{"formula": "Ga₂CdHf", "sg": "C2/m, no. 12", "xc": "PET-OMat-S (machine-learned potential)", "highest Γ-point phonon frequency of the simulation cell [cm^-1]": 184.4}
{"formula": "rock-salt ZrN", "sg": "Fm3̄m, no. 225", "xc": "rVV10", "average volume per atom [Å³ per atom]": 12.4, "experiment": "volume = 11.99 Å³/atom (diffraction)"}
{"formula": "Cd₂Fe", "sg": "Cmcm, no. 63", "case": "constrained to the FeZn₂ lattice", "xc": "PBEsol", "wavenumber of the lowest-lying optical phonon at the Brillouin zone centre (negative if imaginary) [cm^-1]": 75.28}
{"formula": "BaSr2Mg2O5", "sg": "C2/m", "xc": "PBEsol", "computed min. direct gap [eV]": 3.211}
{"formula": "RaZrO3", "sg": "Pm-3m", "xc": "HSE06", "computed bandgap energy [eV]": 4.71}
{"formula": "Rh₂TaB₄", "sg": "Immm, no. 71", "case": "ε_[001] = -1.5%, uniaxial", "xc": "SevenNet-0 (machine-learned potential)", "remark": "doubtful: it relaxed to a cell whose proportions differ from the given one's by over 8%", "strain energy [meV per atom]": 1.269, "uniaxial normal stress (compression negative) [GPa]": -2.852}
{"formula": "Sn₃Sb₂Se₆", "sg": "P3̄1m, no. 162", "xc": "r2SCAN", "ΔE_f [eV per atom]": -0.27}
{"formula": "NbLiO₃", "sg": "P4mm, no. 99", "xc": "PBEsol", "computed min. direct gap [eV]": 2.604, "experiment": "NbLiO3 (R3c): smallest direct gap = 4.3 eV (single crystal, 298 K, direct transition)"}
{"formula": "Bi₂O₂Se", "sg": "I4/mmm, no. 139", "case": "under 5 GPa", "xc": "PBE0", "computed bandgap energy [eV]": 1.91}
{"formula": "Ru₂TaZr", "sg": "P4/mmm, no. 123", "xc": "r2SCAN", "electronic density of states near the Fermi level (within about 0.2 eV) [states/eV per atom]": 0.761, "average v_F [10⁵ m/s]": 3.681}
{"formula": "Na3In2GaO6", "sg": "P-31m", "case": "+1% uniaxial strain along [0001]", "xc": "MACE-MPA-0 (machine-learned potential)", "strain energy [meV per atom]": 0.741, "uniaxial normal stress (compression negative) [GPa]": 1.891}
{"formula": "TiNbMg", "sg": "Imm2", "xc": "PBEsol", "ρ(300 K) [μΩ-cm]": 26.2}